Computed values

Q: What does PET-OMat-S (machine-learned potential) give for Hf4ZrCN4 in R3m?
A: The lowest optical phonon at the zone centre (negative if imaginary) is 77.21 cm⁻¹.

Task: estimate the PET-OMat-S (machine-learned potential) result for tetrataenite (FeNi) (at p = 10 GPa).
Answer: volume 10.1 Å³ per atom
As measured, FeNi (P4/mmm) at ambient pressure has a volume of 11.49 Å³/atom (diffraction).

Q: What does r2SCAN+D3(BJ)-ATM give for TaMoS4 in P-6m2 ((0001) in-plane biaxial strain of +1%)?
A: The lowest optical phonon at the zone centre (negative if imaginary) is 23.58 cm⁻¹.

Q: What does DFT-PBEsol give for CdHgBe2S4 in P3m1 (ε = +1.5% along [0001], all other strain components zero) (remark: doubtful)?
A: The mean electronic relative permittivity is 6.958.

Task: estimate the DFT-PBEsol result for Pd3Au2CuSn2 in Pmm2.
Answer: volume 16.3 Å³ per atom

Task: estimate the DFT-PBE result for WMo5N6 in C2/m.
Answer: lattice constant a 14.87 Å, lattice constant b 2.857 Å, lattice constant c 5.709 Å, density 10.23 g/cm³, mean distance to the nearest neighbour 2.174 Å and β of the conventional cell 90.03 °

Q: What does GLLB-SC give for ScGe2SbTe5 in P3m1?
A: The hole mass (harmonic mean over directions) is 0.133 m_e.

Q: What does PET-OMat-S (machine-learned potential) give for perovskite thallium manganese fluoride (+1.5% [001] uniaxial strain)?
A: The energy relative to the unstrained cell is 0.831 meV/atom and the uniaxial stress, positive in tension is 1.081 GPa.